First-principles data

According to DFT (r2SCAN), Re3HSe4 (space group #2) has an ε∞ (r2SCAN) of 9.47.
At the DFT (r2SCAN) level, indium orthovanadate (space group #12) shows an ε∞ (r2SCAN) of 5.17.
According to DFT (r2SCAN), sodium metaantimonate (space group #63) has an ε∞ (r2SCAN) of 3.42.
At the DFT (r2SCAN) level, AlLuB2O6 (space group #15) shows an ε∞ (r2SCAN) of 3.38.
At the DFT (r2SCAN) level, TiHfBa2S6 (space group #14) shows an ε∞ (r2SCAN) of 11.02.
At the DFT (r2SCAN) level, Rb2YSbSe2S2 (space group R-3m) shows an ε∞ (r2SCAN) of 6.80.
When MgSiO3 (Pbca) is measured, the electronic permittivity is 2.76 (along a, 60 K, polarised infrared reflectance). According to DFT (r2SCAN), bridgmanite (MgSiO3) (space group Pnma) has an ε∞ (r2SCAN) of 3.18.
At the DFT (r2SCAN) level, spinel trigermanium tetranitride shows an ε∞ (r2SCAN) of 6.31.
Experimentally, Ga2O3 (β, C2/m) has an electronic permittivity of 3.6. According to DFT (r2SCAN), gallium sesquioxide (space group #71) has an ε∞ (r2SCAN) of 3.89.
According to DFT (r2SCAN), GaKTe2 (space group #140) has an ε∞ (r2SCAN) of 6.60.
According to DFT (r2SCAN), double perovskite MgBa2TeO6 has an ε∞ (r2SCAN) of 3.75.
At the DFT (r2SCAN) level, bismuth sesquioxide (space group #146) shows an ε∞ (r2SCAN) of 5.03.
At the DFT (r2SCAN) level, VNbO5 (space group #85) shows an ε∞ (r2SCAN) of 5.03.
At the DFT (r2SCAN) level, YSiBO5 (space group #15) shows an ε∞ (r2SCAN) of 3.53.
In experiments on CaCO3 (R-3c), the electronic permittivity is 2.63 (in the basal plane, infrared reflectance). According to DFT (r2SCAN), CaCO3 (space group P-1) has an ε∞ (r2SCAN) of 2.68.
According to DFT (r2SCAN), BaScInTe4 (space group I-4) has an ε∞ (r2SCAN) of 7.27.